Calculated properties

* Pt3CrO8 in P2/m: DFT-r2SCAN magnetic moment 0.17 μB per atom
* Sr2TaWO6 in I4/m: DFT-r2SCAN magnetic moment 0.00 μB per atom
* Fe2O(PO4) in C2/c: PBE+U magnetic moment 0.00 μB per atom
* NaMnCl4 in Fdd2: r2SCAN+U magnetic moment 0.67 μB per atom
* palladium trichloride in C2/c: r2SCAN+rVV10 magnetic moment 0.00 μB per atom
* Hg2ReO4(OH) in P-1: r2SCAN+rVV10 magnetic moment 0.00 μB per atom
* barium titanium selenide in P63mc: r2SCAN+rVV10 magnetic moment 0.00 μB per atom
* SrAuSb in P63/mmc: DFT-r2SCAN magnetic moment 0.00 μB per atom
* MnCoGa2 in I4/mmm: DFT-PBE magnetic moment 0.00 μB per atom [measured: MnCoGa2 (Fm-3m): saturation moment per atom 0.335 μB (5 K, magnetometry)]
* Ni2CoTeO6 in R3: DFT-r2SCAN magnetic moment 0.00 μB per atom
* SrBe2WO6 in I41/a: DFT-r2SCAN magnetic moment 0.00 μB per atom
* Pb2ScOsO6 in C2/m: r2SCAN+rVV10 magnetic moment 0.00 μB per atom
* Pb4MnO5 in Cmcm: r2SCAN+U magnetic moment 0.00 μB per atom
* AuCu3-type MgPd3: DFT-PBE magnetic moment 0.00 μB per atom
* Sr2Ag2C12Se3 in P3: r2SCAN+rVV10 magnetic moment 0.00 μB per atom
* Rb2(OH)2·H2O in Imm2: r2SCAN+rVV10 magnetic moment 0.00 μB per atom